| Formula | Symmetry | experimental value | Method | Remark | Volume [Å³/atom] |
|---|---|---|---|---|---|
| rhombohedral B4C | R-3m | - | PET-MAD (a learned potential that was trained on r2SCAN), at its own relaxed structure and not DFT's | - | 7.4 |
| RbPSe6 | Pca21 | volume 28.92 Å³/atom (293 K, diffraction) | rev-vdW-DF2 | - | 28.4 |
| Na3VB6O13 | P212121 | volume 10.77 Å³/atom (273 K, diffraction) | RPBE | it relaxed far from the starting structure | 11.9 |
| hcp Ho | P63/mmc | volume 31.12 Å³/atom (diffraction) | LAK | - | 33.4 |
| cubic NaI | Fm-3m | volume 33.90 Å³/atom (diffraction) | vdW-DF-cx | - | 33.8 |
| Ba3P3O10Cl | Pca21 | volume 16.64 Å³/atom (293 K, diffraction) | revTPSS | - | 16.8 |
| tetragonal Pb2Pd | I4/mcm | volume 22.95 Å³/atom (diffraction) | BLYP | - | 26.5 |
| D023 Al3Hf | I4/mmm | - | PET-OMat (a learned potential that was trained on PBE), at its own relaxed structure and not DFT's | - | 17.2 |